{"compound": "B2 CoAl", "method": "PW91", "volume [Å³ per atom]": 11.6}
{"compound": "Pb6Zn2S3Se5", "space_group": "Pm", "system": "on the lattice of Pb6Cd2S3Se5", "method": "DFT (r2SCAN)", "mean distance to the nearest neighbour [Å]": 2.733, "mean distance from the Zn site to its 6 nearest neighbours [Å]": 2.859}
{"compound": "GdPd3", "space_group": "Pm-3m", "method": "MACE-MPA-0 (machine-learned potential)", "volume [Å³ per atom]": 18.1, "experimental value": "volume = 16.98 Å³/atom (diffraction)"}
{"compound": "cubic Ir3Hf", "space_group": "Pm-3m", "method": "optB88-vdW", "volume [Å³ per atom]": 15.7, "experimental value": "volume = 15.13 Å³/atom (diffraction)"}
{"compound": "orthorhombic Pb4Au", "space_group": "Ccce", "system": "starting from the Aba2 structure", "method": "EAM (force field)", "energy relative to the Ccce structure [meV/atom]": 0.000}
{"compound": "orthorhombic ZrGeO4 (zirconium orthogermanate)", "space_group": "Cmmm", "method": "rigid-ion Morse (force field)", "lowest optical phonon at the zone centre (negative if imaginary) [cm⁻¹]": 137.5}
{"compound": "hexagonal SnSSe", "space_group": "P6_3mc", "system": "under biaxial strain of +0.8% in the (0001) plane", "method": "PBE+D3(BJ)", "strain normal to the (0001) plane [%]": -0.752}
{"compound": "orthorhombic SnPb2Se2Te", "space_group": "Immm", "method": "MACE-MPA-0 (machine-learned potential)", "remark": "without LO-TO splitting", "highest zone-center phonon [cm⁻¹]": 121}
{"compound": "IrPtGe2", "space_group": "Pmn21", "method": "DFT (r2SCAN)", "volume [Å³ per atom]": 15.9}
{"compound": "Bi2MnAlO6", "space_group": "R3", "method": "WC", "density of states within about 0.2 eV of the Fermi level [states/eV per atom]": 0.296, "spin polarisation near the Fermi level [%]": 100, "largest spin moment on one atom [μB]": 3.203}
{"compound": "Ge3Si3N8", "space_group": "Imm2", "system": "-2% biaxial strain in the (001) plane", "method": "DFT (PBE)", "hole mass (harmonic mean over directions) [m_e]": 0.987, "energy relative to the unstrained cell [meV/atom]": 11.54, "mean in-plane stress, positive in tension [GPa]": -10.07}
{"compound": "trigonal ZrSe2 (zirconium(IV) selenide)", "space_group": "P-3m1", "method": "PBEsol0", "theoretical band gap [eV]": 1.21, "experimental value": "band gap = 1.2 eV"}
{"compound": "monoclinic Al2GaB3N6", "space_group": "Cm", "method": "vdW-DF-C09", "volume [Å³ per atom]": 9.0}
{"compound": "tetragonal ZrNb3O8", "space_group": "I-42m", "method": "DFT (PBEsol)", "lattice constant a [Å]": 5.011, "lattice constant c [Å]": 10.12, "density [g/cm³]": 6.509}
{"compound": "monoclinic Ni6VNb", "space_group": "C2/m", "method": "DFT (PBE)", "density of states within about 0.2 eV of the Fermi level [states/eV per atom]": 0.533}
{"compound": "CuAu-I ordered In0.5Ga0.5As", "space_group": "P-4m2", "method": "hybrid DFT (HSE06)", "theoretical band gap [eV]": 0.71, "experimental value": "In0.5Ga0.5As (alloy, F-43m): band gap = 0.72 eV (polycrystal, 300 K, direct, n = 5e16 to 2.5e18 cm-3, photoconductivity)"}